First-principles data

When Sn$_2$Mn$_2$Yb (I4/mmm) is calculated with GGA-PBEsol (remark: not the ground state), the frequency of the lowest Γ-point optical mode (negative values denote imaginary frequencies) is 67.50 cm⁻¹. When Fe$_2$LiB$_2$ (I4/mmm) (at the lattice parameters of MgFe$_2$B$_2$) is calculated with HISS, the net magnetization is 0.00 μB per atom. When NpH3 (P-3m1) is calculated with LDA, the average volume per atom is 9.0 A^3/atom. When Ba2AlGeP (P21/m) is calculated with r²SCAN, the formation enthalpy is -0.86 eV per atom. When antifluorite potassium chlorostannate is calculated with r²SCAN, the average volume per atom is 27.8 A^3/atom. When it is measured, the volume is 27.45 Å³/atom (diffraction). We ran GLLB-SC on β-Ga2Se3 (Cc) (+5.4% shear strain between [100] and [010]) and found that its directionally averaged hole effective mass (harmonic mean) is 0.408 mₑ. We ran r²SCAN+rVV10 on AlNi$_{12}$P$_3$ (P4/mmm) (at a pressure of 12 GPa) and found that its average volume per atom is 9.9 A^3/atom. We ran r²SCAN on PdCu4 (Immm) and found that its Θ$_D$ (elastic) is 329.4 K. When RuNb$_7$ (Im$\bar{3}$m) (uniaxial strain ε = +1.5% along [001]) is calculated with GFN1-xTB (tight binding), the strain energy E$_s$ is 1.508 meV/atom and the longitudinal stress in uniaxial tension (+) or compression (−) is 1.658 GPa. We ran r²SCAN on Ni$_3$Co$_3$Ru (R3m) (remark: doubtful: the average over energy may be far from the value at the Fermi level itself, and can even change the other way) and found that its electronic DOS in a window of about ±0.2 eV centered on the Fermi energy is 1.123 states/eV per atom. When IrCu6 (R-3m) (+1% uniaxial strain along [0001]) is calculated with r²SCAN, the mean lateral strain ε$_{lat}$ is -0.234 %. When GaCdNi$_4$Ti$_2$ (P4/mmm) is calculated with LDA, the formation enthalpy is -0.30 eV per atom.